Computed values

PdGaSb in F-43m, #216 | r²SCAN | modulus of elasticity in shear: 15.4 GPa | Young's modulus (Y): 44.0 GPa | Poisson ratio: 0.43 | density: 8.07 g/cm³ | bulk modulus −V(∂P/∂V): 98.9 GPa | elastic anisotropy (universal index): 0.03
WMoTe3Se in P3m1 | r²SCAN+rVV10 | per-atom electron population of the occupied W(5d) states: 5.2 | centroid of the occupied W 5d PDOS (E_VBM = 0): -2.47 eV | per-atom electron population of the occupied Mo(4d) states: 5.3 | centroid of the occupied Mo 4d PDOS (E_VBM = 0): -2.82 eV | per-atom electron population of the occupied Te(5s) states: 1.8 | centroid of the occupied Te 5s PDOS (E_VBM = 0): -11.42 eV
Cu2In2O5 in P2/c, #13 | r²SCAN | atomic volume: 12 Å³/atom [observed: Cu2In2O5 (Pna21): volume 11.85 Å³/atom (diffraction)]
IOF3 in P2_12_12_1, #19 | r²SCAN+rVV10 | energy spacing of the two uppermost valence bands: 0.02 eV